{"formula": "Nb₄Pd₃P₈", "sg": "P4̄m2, No. 115", "xc": "BLYP", "theoretical band gap [eV]": 0.0}
{"formula": "Zn2SSe", "sg": "P-4m2", "case": "+0.75% biaxial strain in the (110) plane", "xc": "HSE06@PBE", "theoretical band gap [eV]": 2.4}
{"formula": "ordered Sr₀.₅Ba₀.₅ZrO₃", "sg": "P4/mmm, No. 123", "xc": "r2SCAN+rVV10", "theoretical band gap [eV]": 3.8}
{"formula": "LaAgCu", "sg": "P6̄m2, No. 187", "xc": "LDA", "theoretical band gap [eV]": 0.0}
{"formula": "Ga₂AlAs₃", "sg": "P4̄m2, No. 115", "case": "+4.5% biaxial strain in (110), no Poisson relaxation", "xc": "r2SCAN0", "theoretical band gap [eV]": 1.7}
{"formula": "NiPdSi₂", "sg": "Pmc2₁, No. 26", "xc": "LDA", "theoretical band gap [eV]": 0.0}
{"formula": "La₂NiMnS₆", "sg": "Fm3̄m, No. 225", "case": "under 7.5 GPa pressure", "xc": "PBEsol", "theoretical band gap [eV]": 0.0}
{"formula": "ZrNbCN", "sg": "Pmm2, No. 25", "xc": "PW91", "theoretical band gap [eV]": 0.0}
{"formula": "erniggliite (Tl₂As₂SnS₆)", "case": "+1% axial strain in the [0001] direction", "xc": "HSE06@PBE", "theoretical band gap [eV]": 1.7, "observed": "unstrained Tl2As2SnS6 (P-3): optical gap = 1.68 eV (at an unstated temperature, by diffuse reflectance)"}
{"formula": "ScGaO₃", "sg": "Pnma, No. 62", "case": "-1.5% axial strain in the [001] direction", "xc": "r2SCANh", "theoretical band gap [eV]": 5.8}
{"formula": "SrPbTi₂O₆", "sg": "P4/mmm, No. 123", "case": "under 3 GPa pressure", "xc": "PBE", "theoretical band gap [eV]": 1.9, "observed": "Pb0.5Sr0.5TiO3 (alloy): optical gap = 3.55 eV (film)"}
{"formula": "TaSn", "sg": "P6₃/mmc, No. 194", "xc": "LDA (VWN)", "theoretical band gap [eV]": 0.0}
{"formula": "MnP-type PdSi", "case": "+2.4% biaxial strain in (010), no Poisson relaxation", "xc": "r2SCAN", "theoretical band gap [eV]": 0.0, "observed": "unstrained PdSi (B31, Pnma): band gap = 0 eV (a metal, no gap)"}
{"formula": "Cu₂BiSbS₄", "sg": "P2₁/m, No. 11", "case": "+2.4% axial strain in the [010] direction", "xc": "PBE0", "theoretical band gap [eV]": 2.0}
{"formula": "ordered GeHf₀.₅Ti₀.₅O₃", "sg": "Fm3̄m, No. 225", "xc": "GW (G0W0 from PBE)", "theoretical band gap [eV]": 1.8}
{"formula": "Li₂TiMoO₆", "sg": "Pmm2, No. 25", "xc": "PBEsol", "theoretical band gap [eV]": 1.2}